Simulation summary

Ba2LaPO6 in Fm-3m, No. 225 was studied in DFT-PBEsol, where its calculated electronic band gap equals 4.13 eV.
Sn substituting for As in LiFeAs in P4/nmm (1 in 8) was studied in DFT-PBEsol (remark: doubtful), where its ΔE_sub equals 1.38 eV.
The (010) facet of Ga3PAsSb in Cm, No. 8 (4.1 Å film) was studied in PBE+D3(BJ), where its EA equals 3.76 eV.
A two-dimensional crystal of 1T-TiTe2 (1 layer) was studied in optB86b-vdW, where its work function equals 5.02 eV. In the lab, TiTe2 (1T-CdI2 type, P-3m1) shows a work function of 5.5 eV ((001) face, very-low-energy electron diffraction).
Within DFT-PBEsol, the (100) facet of Co2NiSi6 in I4/mmm, No. 139 (5.7 Å film) is found to have a density of states within about 0.2 eV of the Fermi energy of 0.492 states/eV per atom.
Within DFT-PBE, Ca4PBiO in I4mm, No. 107 is found to have a cell length a of 4.607 angstrom and a c of 16.34 angstrom.
The (100) surface of In2GaNSb2 in I-4m2 (6.1 Å film) was studied in CHGNet 0.3.0 (machine-learned potential) (remark: doubtful: the cell's symmetry or starting geometry may have kept it from a lower structure), where its surface energy γ equals 0.18 J m⁻².
Within PBE+D3, GeP in C2/m, No. 12 (remark: doubtful) is found to have a me* of 0.24 mₑ.
The (110) facet of ordered Ba0.1Sr0.1Ca0.8 in P4/m, No. 83 (18.6 Å film) was studied in DFT (LDA) (remark: doubtful: it includes the strain energy of another functional's geometry), where its surface energy γ equals 0.78 J m⁻².
Cs2HfS3 in P21/m, No. 11 was studied in PET-MAD-S 1.6 (machine-learned potential), where its bulk modulus equals 33 GPa.
Within AM05, Mn4Si3Ge in R3 is found to have a density of states within about 0.4 eV of the Fermi energy of 0.839 states/eV per atom and a maximum atom-resolved spin moment of 1.009 μB.
Within PBE+D3(BJ), Mg substituting for Sb in Sb2Se2Te in R-3m (25% Mg) is found to have a cell length a of 4.067 angstrom, a c of 27.85 angstrom, a mean dopant-site bond length (CN = 6) of 2.861 angstrom and a volume change per atom of -4.527 %.
TiTaSi4 in F222, No. 22 was studied in PET-OMat-S (machine-learned potential), where its formation energy from the elements equals -0.52 eV/atom.
defect chalcopyrite CdAl2Se4 was studied in DFT-PBEsol, where its relative permittivity εr (electronic contribution, averaged over directions) equals 6.477, its zero-frequency electronic refractive index (directional average) equals 2.545 and its double refraction (ne − no) equals -0.021.
Within RPBE, the (10-10) facet of R8 Ge (6.4 Å film, hydrogen-capped) is found to have an EA of 3.62 eV.
HgTe in F-43m was studied in DFT-PBEsol (remark: doubtful), where its cell length a equals 6.512 angstrom. When it is measured, a = 6.46 Å (coloradoite, cubic).